Task: estimate the TM result for orthorhombic Mg3BeSe2Te2 in No. 25 (remark: doubtful).
Answer: hole mass (harmonic mean over directions) 0.697 m_e

Q: What does DFT (PBEsol) give for monoclinic MgCu2Sn2 intermetallic in No. 12?
A: The density of states within about 0.2 eV of the Fermi level is 0.297 states/eV per atom.

Q: What does DFT (PBEsol) give for monoclinic Rb3I2ClF6 in No. 12?
A: The electron effective mass is 0.93 m_e.

Task: estimate the HSE06 hybrid DFT result for tetragonal SrCu2Se2 (strontium copper selenide) in No. 139 (on the lattice of SrCu2S2) (remark: doubtful: two programs disagree under PBEsol).
Answer: theoretical band gap 1.5 eV

Task: estimate the PET-OMAD-S (machine-learned potential) result for tetragonal Mg3CdCu2 intermetallic in No. 123.
Answer: formation energy -0.1 eV/atom

Task: estimate the DFT-LDA result for solid hydrogen peroxide (HO) in P41212 (remark: without LO-TO splitting).
Answer: highest zone-center phonon 2745 cm-1

Task: estimate the DFT (PBEsol) result for tetragonal CaMgAu2Al intermetallic in No. 119 (remark: without LO-TO splitting).
Answer: highest zone-center phonon 305 cm-1

Task: estimate the r2SCAN meta-GGA result for N2H8AtCl in F-43m (at 3 GPa).
Answer: lattice constant a 8.047 Å, density 3.589 g/cm³, mean distance to the nearest neighbour 1.268 Å, shortest distance from H to its first shell of neighbours 1.031 Å, longest distance from H to its first shell of neighbours 1.032 Å and change in volume -11.38 %

Task: estimate the r2SCAN+D3(BJ) result for ZrS2 in R-3m (remark: without LO-TO splitting).
Answer: highest zone-center phonon 353 cm-1
In the lab, ZrS2 (1T trigonal, P-3m1) shows a highest zone-centre phonon of 334 cm⁻¹ (300 K, micro-Raman spectroscopy).

Q: What does optB88-vdW give for tetragonal ZnSc4Zr intermetallic in No. 123?
A: The formation energy is -0.1 eV/atom.

Task: estimate the DFT (PBEsol) result for AgNi2InSb in P3m1.
Answer: volume 17 Å³/atom

Task: estimate the rSCAN result for cubic Cu3Ge (copper germanide) in No. 221 (remark: doubtful: it includes the strain energy of another functional's geometry).
Answer: formation energy 0.0 eV/atom

Q: What does DFT (PBEsol) give for trigonal NaRhSe2 (sodium rhodium selenide) in No. 164 (remark: doubtful)?
A: The mean electronic relative permittivity is 15.15, the mean lattice thermal conductivity at 300 K is 7.756 W/(m K), the lattice thermal conductivity across the c axis at 300 K is 10.65 W/(m K), the lattice thermal conductivity along the c axis at 300 K is 1.966 W/(m K), the mean lattice thermal conductivity at 300 K with a single isotope of each element is 7.922 W/(m K) and the long-wavelength refractive index (mean over directions) is 3.892.

Q: What does rVV10 give for triclinic H2InF5 in No. 1?
A: The electron effective mass is 0.58 m_e.

Q: What does HSE06 hybrid DFT give for rhombohedral Al3In2As3P2 in No. 160?
A: The theoretical band gap is 2.1 eV.

Task: estimate the r2SCAN meta-GGA result for CuPt-ordered InAlP2 in R3m (-3% biaxial strain in the (0001) plane, other dimensions held).
Answer: lowest optical phonon at the zone centre (negative if imaginary) 75.35 cm⁻¹